CoCeSi in P4/nmm, +1.5% uniaxial deformation along [001] by PBEsol -> lattice constant a 3.931 Å, lattice constant c 6.785 Å, density 7.194 g/cm³, mean distance to the nearest neighbour 2.521 Å, shortest distance from Si to its first shell of neighbours 2.304 Å, longest distance from Si to its first shell of neighbours 2.304 Å [experimental value: unstrained CoCeSi (tetragonal CeFeSi-type, P4/nmm): a = 4.057, c = 6.987 Å (300 K, X-ray diffraction)]
KHgS in C2/m by HSE06@PBE -> theoretical band gap 1.69 eV